According to HSE06, Mn5O8 (space group C2/m) has a max. atomic spin moment m$_{s}$ of 3.913 μB. As measured, it has an ordered moment of 2.4 μB (for Mn, 9 K, neutron powder diffraction).
According to r2SCAN, a (11$\bar{2}$0)-oriented In$_{2}$NP surface (space group R3m, no. 160) (3.8-Å-thick slab) has an ionization energy of 5.61 eV.
At the SCAN level, ordered Ta$_{0.5}$Nb$_{0.5}$W$_{6}$ (space group Cmmm, no. 65) (remark: doubtful: it includes the strain energy of another functional's geometry) shows an E$_{mix}$ (ref. NbW$_{6}$ and TaW$_{6}$, both Fmmm) of -0.012 meV/atom.
At the PET-OMat-S (machine-learned potential) level, Zn2Al3CrS8 (space group R-3m) shows a v$_{t}$ (polycrystal) of 3.511 km s⁻¹ and a Θ$_{D}$ (elastic) of 443.2 K.
At the BLYP level, the (11-20) surface of Ga3PAsSb (space group P3m1) (8.1 Å film) shows an ionization energy of 4.47 eV.
At the PBE level, substitutional vanadium on the zirconium site in NbZrCN (space group P4/mmm, no. 123) (25% V substitution) shows a DOS within ~0.4 eV of E$_{F}$ of 0.421 states/eV per atom and a spin polarization near the Fermi level of 2.65 %.
At the rev-vdW-DF2 level, a sheet of GeBiSbSe4 (space group R3m) (1 layer) (remark: doubtful: the gap is so narrow that the bands may be crossed or inverted) shows a calculated E$_{gap}$ of 0.05 eV.
At the r2SCAN level, AlScInYN$_{4}$ (space group P2/m, no. 10) shows an ω$_{max}$(Γ) of the simulation cell of 641.3 cm^-1.
At the EAM (force field) level, a (010)-oriented Cu$_{2}$Ni surface (space group Immm, no. 71) (8.8-Å-thick slab) shows an E$_{surf}$ of 2.45 J m⁻².
According to r2SCAN, a (100)-oriented NiBaS$_{2}$ surface (space group P4/nmm, no. 129) (10.8-Å-thick slab) has an electron work function of 3.94 eV.
At the PBE+SOC level, cubic Laves phase Pt$_{2}$Ca shows a DOS within ~0.4 eV of E$_{F}$ of 0.569 states/eV per atom.
According to PBEsol, a neutral oxygen monovacancy (VO) (site 2 of 2) in TiSrO$_{3}$ (space group Amm2, no. 38) (cell size N$_{atoms}$ = 30) has a mean outward relaxation of the nearest neighbours around the defect of 0.043 Å and a largest atomic shift in the host crystal of 0.231 Å.